DFT results

formula	space group	system	theory	remark	result	lab value
monoclinic SrTcO3	C2/m, #12	(100) face, film 12.2 angstroms in thickness	LDA	-	electron affinity 3.34 eV	-
tetragonal ZrCoSi	P4/nmm, #129	Al substitutional on Si, site fraction 1/8	r²SCAN	-	density of states within about 0.4 eV of the Fermi level 0.656 states/eV per atom	-
tetragonal Ta4Ir	I4/m, #87	(110) face, film 10.1 angstroms in thickness	r²SCAN	-	surface energy 3.45 J/m2	-
HfGeO4	P-421m	Sb substituting for Ge, 1 in 4	HSE06	-	substitution energy 2.29 eV	-
cubic Zr6AgZn	Pm-3, #200	-	BEEF-vdW	-	density of states within about 0.4 eV of the Fermi level 1.122 states/eV per atom	-
Hf3WAl8	Cm	neutral Hf vacancy (next to 12 Al and 4 Hf), 36-atom cell, from the pure elements	r²SCAN	-	formation energy 3.23 eV	-
NiWO4	P2/c	-	B3LYP	not the ground state	calculated widest gap near the Fermi level 3.562 eV; calculated gap between filled and empty levels 3.562 eV; largest spin moment on one atom 1.697 μB	band gap 3.0 eV (monoclinic wolframite, powder, 300 K, optical absorption), ordered moment 2.25 μB (single crystal, for Ni, single-crystal neutron diffraction)
WPt2Ge3	Pmc21	(010) surface, 9.3 Å film	HSE06	-	density of states within about 0.2 eV of the Fermi level 0.471 states/eV per atom	-
AgFeI4	I-4	-	PBEsol+SOC	not the ground state; doubtful: the moment doesn't fit the electron count, so bands are partly filled on this k-mesh	largest spin moment on one atom 3.452 μB; largest orbital moment on one atom, in size 0.123 μB	-
monoclinic Zr7TaC4N4	Pm, #6	neutral interstitial O atom, 32-atom cell, μi = μi(pure element)	HSE06	doubtful: it includes the strain energy of another functional's geometry	formation energy -0.22 eV	-
portlandite CaH2O2	-	neutral O interstitial, 45-atom cell, μi = μi(pure element)	r2SCAN+D3(BJ)	-	formation energy 1.13 eV	-
orthorhombic BaHfSe3	Cmcm, #63	(001) face, film 13.0 angstroms in thickness	PBEsol	-	ionization potential 4.61 eV	-
trigonal Y2RhGa6	P-3, #147	-	optB88-vdW	-	density of states within about 0.4 eV of the Fermi level 0.551 states/eV per atom	-
orthorhombic ScTaO4	Pmn21, #31	-	r²SCAN	doubtful	hole mass (harmonic mean over directions) 4.165 m_e	-
LuCd	-	(110) film, about 13 Å thick, with Hg for the outermost Cd	PBEsol	-	mean distance to the nearest neighbour 3.081 Å; height between the outermost atoms 10.20 Å; distance from a replaced site to the nearest atom of the rest of the film 3.025 Å	-
monoclinic Li2Mn3Te4	Cm, #8	-	HSE06	-	magnetic moment 1.67 μB/atom	-
tetragonal Ni4AuGa3	P4/mmm, #123	neutral Ni vacancy defect, 32-atom cell, μi = μi(pure element)	r²SCAN	-	formation energy 0.34 eV	-
trigonal SrBeAsH	P3m1, #156	(11-20) face, film 4.0 angstroms in thickness	LDA	doubtful: it includes the strain energy of another functional's geometry	surface energy 0.98 J/m2	-
rhombohedral ScRu2RhGa4	R-3m, #166	Ge substitutional on Ga (next to 6 Ga, 3 Rh, 4 Ru and 1 Sc), site fraction 1/16	r²SCAN	-	lattice constant a 4.281 Å; lattice constant c 22.03 Å; mean distance from the doped site to its 14 nearest neighbours 2.804 Å; change in volume per atom 0.624 %	-
rhombohedral SrGe2P2	R-3m, #166	nanosheet, 1 ML	r2SCAN+rVV10	-	cleavage energy 0.77 J/m2	-
MoCr2	P63/mmc	(10-10) surface, 4.1 Å film	r²SCAN	-	mean distance to the nearest neighbour 2.300 Å; distance between the film's outermost nuclei 2.214 Å; shortest distance between two atoms 2.234 Å	-
tetragonal ZrNiSi	I4/mmm, #139	-	r²SCAN	-	volume 15.1 Å³/atom	-
rhombohedral Pt3Cu4	R3m, #160	-	PET-OMat-S (machine-learned potential)	-	bulk modulus 182 GPa	-
monoclinic Li4SeO5	C2/c, #15	(001) face, film 3.9 angstroms in thickness	HSE12s	doubtful: it includes the strain energy of another functional's geometry	surface energy 0.69 J/m2	-